DFT results

crystal  space group  functional  E_form [eV per atom]  measured
orthorhombic Ho2NiGe6  No. 38  r²SCAN  -0.5  -
monoclinic CsNbWO6  No. 9  r²SCAN  -2.6  -
rhombohedral Ca2Zr7O16  No. 148  r²SCAN  -3.7  -
Fe9Ga2Ge3Te8  P-6m2  r²SCAN  -0.1  -
α-Li2IrO3  -  r²SCAN+rVV10  -1.6  -
cubic KBaSnNbO6  No. 216  r²SCAN  -2.6  -
CsRbZrTe3  Pbcm  r²SCAN  -1.3  -
orthorhombic SrGa2O4  No. 59  r²SCAN  -2.4  -
orthorhombic Sr3Pb2Ti6SnO18  No. 38  HSEsol  -2.9  -
Sr3CuO4F  P4/mbm  r²SCAN+U  -2.7  -
orthorhombic Mg2Ti3O8  No. 31  r²SCANh  -3.3  -
triclinic Ti3Po2O10  No. 1  r²SCAN  -2.4  -
triclinic BaPbHf2(BO3)4  No. 2  r²SCAN  -3.0  -
orthorhombic HfVO3  No. 62  r²SCAN+U  -3.1  -
hexagonal GaN  No. 185  r²SCAN  -0.4  GaN (P63mc): formation enthalpy = -160 kJ/mol (298 K, thermochemical tables)
Ni5O4S  P63/mmc  r²SCAN  -0.9  -
monoclinic Ba2CaFeMo2O9  No. 7  r²SCAN  -2.6  -
monoclinic SiPOF5  No. 11  r²SCAN+rVV10  -2.9  -
C40 VSi2  P6422  GGA-PBEsol  -0.6  formation enthalpy = -122 kJ/mol (298 K, Knudsen effusion mass spectrometry)
monoclinic Cs2AgIn3Te6  No. 15  r²SCAN+rVV10  -0.7  -
cubic Nb6SiSb  No. 200  r²SCAN  -0.4  -
tetragonal Ti2IrCuGe2  No. 122  HSE  -0.6  -
monoclinic Mg2FeNb2O8  No. 15  r²SCAN+U  -2.8  -
AgP3Se6  C2  r²SCAN+rVV10  -0.1  -